Ti4WC5 (titanium tungsten carbide) [R-3m, #166] (under biaxial strain of -0.8% in the (0001) plane) was studied in PBE, where its calculated band gap equals 0.00 eV. Within PBEsol, BaAg2O2 (barium silver oxide) [I41/amd, #141] (under biaxial strain of -0.5% in the (110) plane) is found to have a calculated band gap of 1.84 eV. WMoS3Te [P3m1] was studied in HSE06, where its calculated band gap equals 0.49 eV. Within LDA, KLuS2 (potassium lutetium sulfide) [R-3m, #166] (under 0.5 GPa) is found to have a calculated band gap of 1.87 eV. In the lab, KLuS2 (R-3m) shows an optical gap of 4.03 eV (at room temperature, by photoluminescence excitation, on Eu-doped single-crystalline platelets). Within PBEsol, TiWO5 [Pm] (at 2.5 GPa) is found to have a calculated band gap of 1.26 eV. Within PBE, a sheet of AlCl3 is found to have a calculated band gap of 5.47 eV. orthorhombic tridymite (SiO2) [C2221, #20] (uniaxial strain ε = -0.75% along [100]) was studied in mBJ, where its calculated band gap equals 8.72 eV. In experiments on unstrained SiO2 (phase not stated), the band gap is 9.0 eV (indirect). alpha-AlF3 was studied in PBE, where its calculated band gap equals 7.56 eV. As measured, it has a band gap of 11.0 eV (approximate value). Within LDA, theta-Al2O3 is found to have a calculated band gap of 4.57 eV. Experimentally, it has a band gap of 7.4 eV (θ). Within HSE06, an atomically thin sheet of HfSnSe2S2 (uniaxial strain ε_yy = +0.8%, y in-plane and ⊥ shortest lattice vector) is found to have a calculated band gap of 0.25 eV. full-Heusler Co2FeAl (+1.5% strain along [001], no Poisson relaxation) was studied in WC, where its calculated band gap equals 0.00 eV. Within PBE, LuAlO3 [R-3c] is found to have a calculated band gap of 5.25 eV.